B2 NiMn (Pm-3m), +1.5% shear strain between [001] and [110] by DFT (PBEsol) => mean NN distance 2.466 angstrom, shortest bond length from Ni to its first coordination sphere 2.466 angstrom, first-shell Ni bond distance (max.) 2.501 angstrom
L12 Pd3Fe (Pm-3m, cubic) by DFT (PBE) (remark: doubtful) => electronic density of states near the Fermi level (within about 0.2 eV) 0.867 states/eV per atom
PbZnS2 (R-3m), at 4 GPa by LAK => atomic volume 20.9 Å³/atom
Ir2Si (P63/mmc, hexagonal), under an applied pressure of 20 GPa by DFT (r2SCAN) => atomic volume 12.9 Å³/atom
barium manganese arsenide (BaMn2As2) (I4/mmm, tetragonal) by DFT (PBEsol) => electronic density of states near the Fermi level (within about 0.2 eV) 0.215 states/eV per atom, largest on-site spin moment 3.203 μ_B; vs observed: ordered moment 3.9 μB (ThCr2Si2 type, for Mn)
Pb3S2Se (P-3m1, trigonal), (0001) biaxial strain, ε = -1.6% by PET-MAD-S 1.6 (machine-learned potential) => atomic volume 27.3 Å³/atom
CdCuS2 (P3m1, trigonal) by DFT (PBEsol) => mass per unit volume 4.877 g cm⁻³, mean NN distance 2.315 angstrom, length of lattice vector a 3.805 angstrom, unit cell dimension c 6.520 angstrom, ⟨d⟩ from the Cu site to its 4 NNs 2.276 angstrom
layered perovskite distrontium titanate, biaxially strained by +1.5% in the (100) plane, cell otherwise fixed by rigid-ion Morse (force field) => lowest Γ-point phonon frequency excluding acoustic modes (imaginary reported as negative) 103.3 cm-1
NiIn3 (P4/mmm, tetragonal) by DFT (PBE) => elastic stiffness c33 74.63 GPa, elastic stiffness c44 3.25 GPa, directionally averaged bare plasma frequency 6.893 eV, free-carrier plasma energy in the ab plane 7.115 eV, ωp ∥ c 6.427 eV, direction-averaged ρλ 9.912 10⁻¹⁶ Ω m²
zinc telluride (ZnTe) (P63mc, hexagonal), (0001) biaxial strain, ε = +1% by GLLB-SC => computed E_gap 1.97 eV; vs observed: unstrained ZnTe (sphalerite, F-43m): band gap 2.25 eV (at Γ)
ZrSi2O6 (C222, orthorhombic) by DFT (r2SCAN) => electron band mass 0.60 m₀
WPb2 (P6222, hexagonal) by DFT (r2SCAN) => electronic density of states near the Fermi level (within about 0.2 eV) 0.502 states/eV per atom
Cu2ZnPbS4 (I-42m, tetragonal) by DFT (r2SCAN) => atomic volume 20.6 Å³/atom
ordered InTe0.5Se0.5, two-dimensional (2D) nanosheet by DFT (PBE) => lowest Γ-point phonon frequency excluding acoustic modes (imaginary reported as negative) 33.88 cm-1
Ga2AlAs3 (Imm2, orthorhombic) by DFT (PBE) => VRH shear modulus G 40.32 GPa, aggregate Young's modulus Y (VRH) 99.72 GPa
ordered Sc0.25Al0.75N (Pm-3m, cubic) by DFT (LDA) => atomic volume 8.9 Å³/atom